DFT results

Calculations on lead substituting for silicon (Pb_{Si}) in wurtzite-derived BeSiN₂ (1/16 substitution) with r2SCAN (remark: doubtful: the cell isn't fully relaxed) yield a theoretical largest gap near EF of 4.177 eV and a theoretical energy gap between occupied and unoccupied states of 4.177 eV.
Calculations on a neutral Al vacancy (site 3 of 3) in Ga3Al4BN8 in Cm (32-atom cell) with r²SCANh (remark: doubtful: the cell, or its vacuum, may be too small for this result) yield a theoretical largest gap near EF of 2.260 eV, a theoretical energy gap between occupied and unoccupied states of 1.324 eV, a net μ_spin per cell of 1 Bohr magnetons and a max. atomic spin moment ms of 0.454 Bohr magnetons.
With r²SCAN+D3(BJ), we obtain for silver substituting for gallium (Ag_{Ga}) in 3C-GaP (1/27 substitution) (remark: doubtful: the moment doesn't fit the electron count, so bands are partly filled on this k-mesh) a theoretical largest gap near EF of 1.389 eV and a theoretical energy gap between occupied and unoccupied states of 0.000 eV. In the lab, undoped GaP (F-43m) shows a band gap of 2.26 eV (approximate).
Calculations on a neutral missing aluminum atom (v_{Al}) (site 1 of 2) in barium aluminum sulfide (BaAl₂S₄) in P4/nbm (28-atom host supercell) with PBE0-1/3 (remark: doubtful) yield a theoretical largest gap near EF of 2.145 eV. Experiment gives undoped BaAl2S4 (cubic, Pa-3) a band gap of 4.1 eV.
With HSE06, we obtain for a neutral missing sulfur atom (v_{S}) in radium silver tin sulfide (RaAg₂SnS₄) in I222 (32-atom host supercell) a theoretical largest gap near EF of 1.874 eV and a theoretical energy gap between occupied and unoccupied states of 1.874 eV.
Calculations on a neutral missing phosphorus atom (v_{P}) (site 1 of 3) in Ga₈P₃As₅ in Cm (32-atom host supercell) with HSE06 yield a theoretical largest gap near EF of 0.254 eV and a theoretical energy gap between occupied and unoccupied states of 0.000 eV.
Calculations on antimony substituting for arsenic (Sb_{As}) in lithium yttrium arsenide (Li₃YAs₂) in C2/m (1/8 substitution) with HSE06 yield a theoretical largest gap near EF of 0.541 eV and a theoretical energy gap between occupied and unoccupied states of 0.541 eV.
Calculations on Sc7NiCl12 in R-3 with HSE06 (remark: doubtful) yield a theoretical largest gap near EF of 0.958 eV.
Calculations on AgSe₂O₅ in P1̄ with HISS yield a theoretical largest gap near EF of 2.745 eV and a theoretical energy gap between occupied and unoccupied states of 0.000 eV.
Calculations on chlorine substituting for fluorine (Cl_{F}) (2-fold site) in a sheet of PtOF₂ (1/16 substitution) with N12-SX yield a theoretical largest gap near EF of 2.420 eV and a theoretical energy gap between occupied and unoccupied states of 2.420 eV.
Calculations on aluminum substituting for scandium (Al_{Sc}) (4-fold site) in scandium silver selenide (Sc₅AgSe₈) in I4̄m2 (1/10 substitution) with B1WC yield a theoretical largest gap near EF of 1.657 eV and a theoretical energy gap between occupied and unoccupied states of 1.657 eV.
With DD-r²SCANH, we obtain for S substituting for Se in skippenite (Bi2Se2Te) in R-3m (1 in 14) a theoretical largest gap near EF of 1.293 eV and a theoretical energy gap between occupied and unoccupied states of 1.293 eV. Experimentally, undoped Bi2Se2Te (alloy, R-3m) has a band gap of 0.25 eV (ARPES at 10-80 K).